Computed values

PET-MAD-S 1.6 (machine-learned potential) predicts that sinoite (Si<sub>2</sub>N<sub>2</sub>O) has a volume of 11.9 Å³/atom. When it is measured, the volume is 11.81 Å³/atom (diffraction).
PBE predicts that LaSb2As3 [P-6m2] (-0.75% biaxial strain in the (10-10) plane) has a volume of 26.7 Å³/atom.
PBE gives NiSnSb [#61] a net magnetic moment of 0.00 μB/atom.
r2SCAN gives FeSi-type RuSi (+0.75% biaxial strain in the (001) plane) an energy relative to the unstrained cell of 1.402 meV/atom and a mean in-plane stress, positive in tension of 2.289 GPa.
PET-OMAD-S (machine-learned potential) gives ordered Hf<sub>0.25</sub>Ti<sub>0.75</sub>Si<sub>0.5</sub>Ge<sub>0.5</sub> [#6] a volume of 15.6 Å³/atom.
r2SCAN+D3(BJ) gives Ga4Sb3P [P-43m] a theoretical band gap of 0.22 eV.
HSE06@PBE predicts that ordered In<sub>1.5</sub>Ga<sub>0.5</sub>O<sub>3</sub> [#146] (+2.4% uniaxial strain along [0001]) has a theoretical smallest direct gap of 2.626 eV.
PBEsol gives CrMnPGe [#8] (-1% uniaxial strain along [100]) (remark: doubtful) a net magnetic moment of 0.00 μB/atom.